Computed values

1. MgIn2S4 [Fd-3m]: PBEsol average volume per atom 22.2 Å^3/atom [observed: volume 21.80 Å³/atom (diffraction)]